First-principles data

Task: estimate the PBE result for monoclinic ScGaO3 (C2/m).
Answer: calculated band gap 3.5 eV

Task: estimate the HSE06@PBE result for tetragonal Cs2RbI3 (I4/mmm).
Answer: calculated band gap 4.9 eV

Q: What does PBE0 give for orthorhombic KScTi2O6 (Pmm2)?
A: The calculated band gap is 5.4 eV.

Q: What does PBEsol give for Au4C3 (R-3m) (at 7.5 GPa)?
A: The calculated band gap is 0.0 eV.

Q: What does HSE06@PBE give for KNbO3 (P4mm)?
A: The calculated band gap is 3.5 eV.

Q: What does LDA (VWN) give for tetragonal BaYMn2O5 (P4/mmm) (remark: not the ground state)?
A: The calculated band gap is 0.0 eV.

Q: What does HSE06@PBE give for InGaAlN3 (Imm2)?
A: The calculated band gap is 2.3 eV.

Task: estimate the rev-vdW-DF2 result for 1T-tantalum diselenide (P-3m1) (+2% biaxial strain in the (0001) plane, other dimensions held).
Answer: calculated band gap 0.0 eV
In the lab, unstrained TaSe2 (P63/mmc) shows a band gap of 0 eV (a metal, no gap).

Task: estimate the PBE0@PBE result for a sheet of Sb2Se3 (on the lattice of Sb2S3).
Answer: calculated band gap 2.0 eV

Task: estimate the LDA result for trigonal TaMoS3Se (P3m1) (+2% biaxial strain in the (0001) plane).
Answer: calculated band gap 0.0 eV

Q: What does HSE06@PBE give for SnSi4Ge5 (Cm) (-1% uniaxial strain along [001])?
A: The calculated band gap is 0.9 eV.

Q: What does HSE06 give for Ruddlesden-Popper Ba2ZrO4?
A: The calculated band gap is 4.6 eV.

Task: estimate the HSEsol result for Si2CO6 (C2).
Answer: calculated band gap 8.1 eV

Q: What does PBE0+D3(BJ)-ATM give for monoclinic SnSi4C5 (Cm)?
A: The calculated band gap is 2.6 eV.

Task: estimate the AM05 result for ZrTi3Nb2N6 (P4/mmm).
Answer: calculated band gap 0.0 eV

Q: What does B3PW91 give for hexagonal yttrium nitride (P-6m2)?
A: The calculated band gap is 1.2 eV.
As measured, YN (Fm-3m) has a band gap of 1.5 eV.